Compound	Symmetry	Method	Remark	Result	experiment
Co	Fm-3m	PBE	-	volume 10.9 Å³ per atom	volume = 11.13 Å³/atom (291 K, diffraction)
orthorhombic AgCuSn₈	No. 21	r2SCAN	-	density of states N(E) averaged over approximately EF ± 0.2 eV 0.439 states/eV per atom	-
tetragonal RbCuTiN₂	No. 115	PET-OMat-S+D3(BJ) (machine-learned potential)	-	enthalpy of formation -0.58 eV per atom	-
tetragonal EuAl₄	No. 139	PBE	doubtful	density of states N(E) averaged over approximately EF ± 0.2 eV 0.399 states/eV per atom; spin polarization near the Fermi level 31.38 %	-